Formula	Symmetry	Case	Theory	Remark	Average volume per atom [Å^3/atom]	experimental value
AgCoF5	C2/c	-	r2SCAN+U	-	13.7	volume = 13.41 Å³/atom (293 K, diffraction)
GaRuO4	P21/c, No. 14	-	r²SCAN	-	10.3	-
TiPtSi	Pnma, No. 62	-	r²SCAN	-	14.8	-
Be2GeSiP4	I-4, No. 82	-	r²SCAN	-	17.1	-
BaHfN2	P4/nmm, No. 129	-	r²SCAN	-	17.9	-
AgCuHgSiSe4	I-4, No. 82	-	r²SCAN	-	24.1	-
Y2Ge2O7	P43212, No. 96	-	r²SCAN	-	13.1	volume = 13.01 Å³/atom (295 K, diffraction)
SrxBa1−xTiO3 (x = 0.762)	Pm-3m, No. 221	randomly substituted solid solution	r²SCAN	-	12.2	-
CuInxGa1−xSe2 (x = 0.875)	I-42d, No. 122	randomly substituted solid solution	r²SCAN	-	24.2	-
Ba2GeSe4	P21/m, No. 11	-	r2SCAN+rVV10	-	30.7	volume = 30.72 Å³/atom (diffraction)
YCrxMn1−xO3 (x = 0.75)	Pnma, No. 62	randomly substituted solid solution	r2SCAN+U	-	11.0	-
Re1−xHfx (x = 0.25)	P63/mmc, No. 194	randomly substituted solid solution	r²SCAN	The cell didn't keep the structure that is given, since the atoms of one kind of site moved 0.42 Å together, its atoms lie 0.40 Å (rms) from their sites and it was strained by 11%, so its values are those of a distorted form	16.0	-
InSb2Te4	R-3m	-	r2SCAN+rVV10	-	31.7	-
SbBiSe3	Pnma	random alloy	r2SCAN+rVV10	-	28.2	-
GaxV1−xN (x = 0.625)	P63mc, No. 186	randomly substituted solid solution	r²SCAN	-	11.6	-
PdBrCl	P21/c, No. 14	-	r2SCAN+rVV10	-	24.4	-